First-principles data

HSE06 gives aluminum-site titanium (TiAl) (site 3 of 3) in Al5 Mo1 (space group P6322, #182) (1 in 30) an electronic density of states near the Fermi level (within about 0.4 eV) of 0.178 states/eV per atom.
SevenNet-0 (machine-learned potential) predicts that Bi1 Lu1 O4 (space group P21/c, #14) has a volume per atom of 13.9 Å³/atom.
r2SCAN gives chalcopyrite MgSnSb2 a cell parameter a of 6.562 Å and a c lattice constant of 12.92 Å.
PET-OMAD-S (machine-learned potential) gives the (010) surface of In2Ga3N3As2 (space group Cm) (3.6 Å film) a surface energy per unit area of 0.47 J m-2.
HISS gives the (010) facet of Cu1 Ga1 V2 (space group P21/m, #11) (9.4 Å film) an electronic density of states near the Fermi level (within about 0.2 eV) of 0.365 states/eV per atom.
BEEF-vdW gives a free-standing 2D crystal of Co1 Ta1 Te2 (space group P21/c, #14) (1 layer) an electronic density of states near the Fermi level (within about 0.2 eV) of 0.534 states/eV per atom.
r2SCAN predicts that a neutral mercury vacancy defect (VHg) (site 2 of 3) in Hg3 Se2 Te4 Zn3 (space group Pmm2, #25) (24-atom cell) has an average outward relaxation of the first-neighbor shell around the defect of -0.423 Å and a maximum displacement of a host atom from its unrelaxed position of 1.095 Å.
HISS+SOC gives a slab model of the (110) surface of Ir1 Mg1 Zn1 (about 9 Å thick, with Al for the outermost Mg) an E_vac − EF of 4.74 eV.
HSE06 gives the (101) facet of Al1 Pd3 (space group I4/mcm, #140) (8.9 Å film) an E_vac − EF of 4.71 eV.
BEEF-vdW gives Cd1 Hg4 Se5 (space group I-4, #82) an enthalpy of formation of -0.19 eV atom⁻¹.
HSE06 gives the neutral indium self-interstitial (In_i) in In2 P1 Pt8 (space group P4/mmm, #123) (33-atom cell) an electronic density of states near the Fermi level (within about 0.4 eV) of 0.197 states/eV per atom.
r2SCAN gives P1 Pd8 Si2 (space group C2/m, #12) a min. internuclear distance of 2.321 Å.
r2SCAN predicts that As1 Sc2 Se1 (space group P63/mmc, #194) has an electronic density of states near the Fermi level (within about 0.4 eV) of 0.428 states/eV per atom.
As measured, Pd6 Sn1 Te2 (kojonenite, I4/mmm) has a density of 10.07 g/cm³ (calculated from X-ray cell). PBEsol predicts that Pd6 Sn1 Te2 (space group P-62m, #189) has a cell parameter a of 7.476 Å, a c lattice constant of 3.191 Å, a D_calc of 10.88 g/cm^3, a nearest-neighbor distance averaged over all atoms of 2.691 Å and a min. internuclear distance of 2.652 Å.
r2SCAN gives TaAu4 (space group I4/mmm) an electronic density of states near the Fermi level (within about 0.4 eV) of 0.421 states/eV per atom, an isotropic shear modulus μ (Hill approximation) of 38.34 GPa, a Hill-averaged Young's modulus of 106.9 GPa, an elastic stiffness coefficient c11 of 234.2 GPa, an elastic stiffness coefficient c12 of 119.3 GPa and an elastic stiffness coefficient c13 of 151.7 GPa.
PBEsol predicts that the (11-20) facet of C1 Hf2 Mg1 (space group R-3m, #166) (4.9 Å film) has a surface energy per unit area of 2.24 J m-2.
r2SCAN gives the (010) facet of Al1 Pd2 Sr1 (space group Pmmn, #59) (6.9 Å film) a surface energy per unit area of 1.12 J m-2.
PBEsol gives the (100) facet of Al1 Cu1 Fe1 (space group P4/nmm, #129) (7.3 Å film) a surface energy per unit area of 2.24 J m-2.
In experiments on undoped In1 O3 Y1 (P63cm), the band gap is 3.8 eV (powder, diffuse reflectance edge). HSE06 predicts that indium-site titanium (TiIn) in In1 O3 Y1 (space group P63cm, #185) (1 in 6) (remark: doubtful: the k-mesh, or the interpolation on it, may be too coarse) has a calculated width of the largest electronic gap close to EF of 3.506 eV.
HSE06 gives a slab model of the (001) surface of Al1 Ni4 (about 7 Å thick, with In for the outermost Al) (remark: doubtful: the cells may be in different spin or electronic states, so their differences needn't come from the stated change) a magnetic moment of 0.59 μB/atom.
HSE06 predicts that the (001) facet of Ir1 Si1 Sr1 (space group P213, #198) (9.7 Å film) (remark: doubtful: it includes the strain energy of another functional's geometry) has a surface energy per unit area of 0.95 J m-2.
r2SCAN gives Au1 S2 Sb1 (space group P-1, #2) an enthalpy of formation of -0.19 eV atom⁻¹.
rSCAN predicts that a neutral hafnium vacancy defect (VHf) in Ag3 Hf1 Na1 S4 (space group P-43m, #215) (36-atom cell, from the pure elements) (remark: doubtful: it includes the strain energy of another functional's geometry) has a formation energy E_f of 8.41 eV.
MACE-MPA-0 (machine-learned potential) predicts that antimony-site arsenic (AsSb) (site 6 of 8) in Al3 Ga3 In2 Sb8 (space group P1, #1) (1 in 16) has a substitution energy of -0.19 eV.
PBEsol predicts that Cu13 O26 Sc11 Ti2 (space group P-1, #2) (close pair) has a total spin magnetic moment of the cell of 2 μB and a largest on-site spin moment of 0.609 μB.
PBEsol predicts that oxygen-site nitrogen (NO) (next to 2 Ca and 2 Hf) in perovskite CaHfO3 (1 in 24) has a total spin magnetic moment of the cell of 1 μB and a largest on-site spin moment of 0.639 μB.
PBEsol predicts that the (010) facet of Ir1 Zn1 Zr2 (space group P21/m, #11) (6.5 Å film) has a surface energy per unit area of 1.96 J m-2.
r2SCAN predicts that nickel-site indium (InNi) in tetrataenite (NiFe) (1 in 16) (remark: doubtful) has a total spin magnetic moment of the cell of 55 μB.
r2SCAN+rVV10+SOC predicts that a neutral Ge vacancy (site 1 of 2) in Ni2Ge (space group P-62m) (27-atom cell) has an electronic density of states near the Fermi level (within about 0.4 eV) of 0.710 states/eV per atom.
PET-OMAD-S (machine-learned potential) gives the (100) facet of Ag1 Au2 Ba1 Ga1 (space group I-4m2, #119) (8.9 Å film) a surface energy per unit area of 0.72 J m-2.
HSE06+D3(BJ) predicts that Bi1 Hg7 O8 (space group Cm, #8) (far pair) has a calculated width of the largest electronic gap close to EF of 1.895 eV and a calculated energy of the lowest unoccupied state relative to the highest occupied state of 1.895 eV.
In the lab, Cu3AsSe4 (I-42m) shows a density of 5.61 g/cm³. r2SCAN predicts that Cu3AsSe4 (space group Pmm2) has a cell parameter a of 4.056 Å, a unit-cell edge length b of 7.879 Å, a c lattice constant of 5.418 Å, a D_calc of 5.576 g/cm^3, a nearest-neighbor distance averaged over all atoms of 2.386 Å and a mean bond length at the As site for 4-fold coordination of 2.498 Å.